Simulation summary

compound	space group	system	functional	remark	highest Γ-point phonon frequency [1/cm]	observed
ordered In0.8Al0.2P0.6Sb0.4	Imm2, no. 44	P = 4 GPa	DFT-r2SCAN	without LO-TO splitting	391	-
NbRu3	P63/mmc	-	DFT-HSE06	without LO-TO splitting	219	-
chalcopyrite InCuSe2	I-42d, no. 122	P = 2 GPa	DFT-r2SCAN	without LO-TO splitting	222	InCuSe2 (I-42d) at ambient pressure: highest zone-centre phonon 212 cm⁻¹ (unpolarised far-infrared reflectivity)
ordered SrMgSi0.5Ge0.5	P4mm, no. 99	under uniaxial strain of -2.25% in the [110] direction, other dimensions fixed	DFT-PBEsol	without LO-TO splitting	295	-